DFT results

When WMoS2Se2 in Pm (+3% isotropic strain within the (001) plane) is calculated with LDA (remark: doubtful), the conduction-band effective mass is 0.51 m_e.
When InSc2AlN4 in I-4m2 is calculated with PBE, the ρ is 5.310 g cm⁻³, the ⟨d_NN⟩ is 2.145 Å, the cell parameter a is 4.521 Å, the unit cell dimension c is 8.805 Å and the mean distance d_avg of the 6 nearest atoms from the Al site is 2.197 Å.
We ran r²SCAN on MgCdHg2Te4 in Pmm2 and found that its cell parameter a is 4.641 Å, its lattice constant b is 9.272 Å, its unit cell dimension c is 6.507 Å, its ρ is 6.216 g cm⁻³, its ⟨d_NN⟩ is 2.819 Å and its shortest Hg nearest-neighbour distance is 2.845 Å.
We ran PBEsol on Ta2B in I4/mcm and found that its formation energy is -0.56 eV per atom.
We ran HSE06+D3(BJ)-ATM on WMoSe4 in Pmmn (+0.5% uniaxial deformation along [010]) and found that its calculated smallest direct gap is 1.605 eV. Measurements on unstrained WMoSe4 (alloy, P63/mmc) find a smallest direct gap of 1.56 eV (optical absorption at room temperature).
We ran PBE+D3(BJ) on InGaSeTe in R3m and found that its cell volume per atom is 29.4 A^3/atom.
We ran PBE+D3(BJ) on AsTaF8 in Cmmm (at 1 gigapascals) and found that its maximum first-shell bond length around tantalum is 1.954 Å and its dilatation ΔV/V is -6.102 %.
When L12 Ni3Al is calculated with PW91, the electronic density of states near the Fermi level (within about 0.2 eV) is 0.831 states/eV per atom, the average Fermi velocity is 2.492 10⁵ m/s, the spin polarization near the Fermi level is -47.39 % and the highest spin moment of any atom is 0.258 μB. In the lab, it shows an ordered moment of 0.075 μB (cubic Cu3Au type (L1_2), for Ni, magnetisation).
When In4Ga2P3As3 in Cm (+2% uniaxial deformation along [001]) is calculated with PBEsol, the cell volume per atom is 25.0 A^3/atom.
We ran PET-OMAD-S (machine-learned potential) on GaAlSb2 in P-4m2 (-2% isotropic strain within the (001) plane) and found that its frequency of the lowest Γ-point optical mode (negative values denote imaginary frequencies) is 55.89 cm^-1.
We ran r²SCAN on a nanosheet of In5GaSe6 (biaxial in-plane strain ε = -1.5%) (remark: doubtful) and found that its conduction band minimum below the vacuum level is 4.11 eV.
We ran PBEsol on Co2RhPt in P3m1 and found that its cell volume per atom is 12.7 A^3/atom.